First-principles data

SrCaAuAg (F-43m) | HISS | density of states within about 0.2 eV of the Fermi energy: 0.689 states/eV per atom | ⟨v_F⟩: 6.508 10⁵ m/s | G_H: 14.28 GPa | E_Hill: 37.75 GPa | elastic constant C11: 57.15 GPa | elastic constant C12: 24.48 GPa
HfZrNiSi3 (Amm2) | r2SCAN (remark: without LO-TO splitting) | highest optical phonon frequency at Γ: 390 cm⁻¹
AgZrZn2 (P4/mmm) | r2SCAN+SOC | V/N: 17 Å³/atom
Mg2NbCu3 (P4/mmm) | PBEsol | bulk elastic modulus: 101 GPa
ordered Sn0.125Ge0.125Si0.75 (Pmm2), +1.5% [010]/[001] shear strain | PBEsol (remark: without LO-TO splitting) | highest optical phonon frequency at Γ: 478 cm⁻¹
MgCd3S2Se2 (R3m), at 1.5 GPa | LDA | V/N: 25 Å³/atom
titanite-type CaGe2O5 (C2/c) | PBEsol | low-frequency dielectric constant: 12; vs experiment: CaGe2O5 (phase not stated): static permittivity 10.9 (ceramic, at 10 GHz)
CaZn5Te6 (P3m1) | TASK | electron effective mass m*: 0.17 mₑ
AuAgZn2 (Fm-3m) | PBEsol | density of states within about 0.2 eV of the Fermi energy: 0.235 states/eV per atom | ⟨v_F⟩: 14.29 10⁵ m/s | intraband plasma frequency ω_p (isotropic average): 9.158 eV | orientationally averaged ρλ figure of merit: 8.433 10⁻¹⁶ Ω m²
Sr2Ag2AsPO8 (Amm2) | r2SCAN | V/N: 15 Å³/atom
Hg2Mg4SeTe5 (P3m1), ε_[11-20] = +0.8%, uniaxial | r2SCANh | calculated band gap: 0.7 eV
GeBiTe3 (R-3), ε_[1-100] = +1.5%, uniaxial | r2SCAN+D3(BJ) | cell parameter a: 7.436 Å | unit cell dimension c: 21.58 Å | ρ: 6.470 g/cc | mean nearest-neighbour distance: 2.671 Å | shortest Te–X distance (X in the first shell): 2.592 Å | longest center-to-vertex distance in the Te coordination polyhedron: 2.595 Å
ordered Cd0.25Hg0.75O (Pm), under biaxial strain of -2% in the (010) plane | HSEsol+SOC | calculated band gap: 1.5 eV
C2V3Mo (P-3m1) | PBEsol | isotropic aggregate V_S: 4.526 km/s | elastic Debye temperature θ_D: 673.1 K
ordered Ba0.5Sr0.5Cl2 (P4/nmm), SL with (m, n) = (2, 2) | LDA | ΔH_f: -2.9 eV atom⁻¹
K2PbTiTe4 (P2/m) | SevenNet-0 (machine-learned potential) | bulk elastic modulus: 25 GPa
MgCd2BiClI2 (Pm) | MACE-MPA-0 (machine-learned potential) | G_H: 5.01 GPa | E_Hill: 13.16 GPa | Voigt-Reuss-Hill Poisson ratio ν_VRH: 0.313 | polycrystalline longitudinal elastic wave velocity v_l: 2.044 km/s | isotropic aggregate V_S: 1.066 km/s | elastic Debye temperature θ_D: 103.7 K
BeZn2SSe2 (Imm2) | PBEsol | V/N: 19 Å³/atom
fcc Cu | LDA | V/N: 11 Å³/atom; vs experiment: volume 11.49 Å³/atom (180 K, diffraction)
ZrPtS4 (Cm) | r2SCAN+D3(BJ) | ρ: 5.727 g/cc | mean nearest-neighbour distance: 2.466 Å | cell parameter a: 12.05 Å | b: 3.554 Å | unit cell dimension c: 5.687 Å | conventional unit cell angle β: 99.18 deg
Mg2LaHgP3 (P63/mmc), +1.2% uniaxial strain along [11-20] | r2SCAN | lowest q = 0 optical phonon frequency ν_opt (minus sign if imaginary): 23.04 cm⁻¹
Pt2AgB (R3m) | PET-OMat-S (machine-learned potential) | elastic constant C44: 47.47 GPa | Voigt-Reuss-Hill Poisson ratio ν_VRH: 0.408 | polycrystalline longitudinal elastic wave velocity v_l: 3.506 km/s | isotropic aggregate V_S: 1.383 km/s | elastic Debye temperature θ_D: 190.3 K
Nb2PtPd (I4/mmm) | N12 | ΔH_f: -0.5 eV atom⁻¹
LiSr2AgO4 (P4/mmm), ε_[001] = -3%, uniaxial | MACE-MPA-0+D3(BJ) (machine-learned potential) | V/N: 14 Å³/atom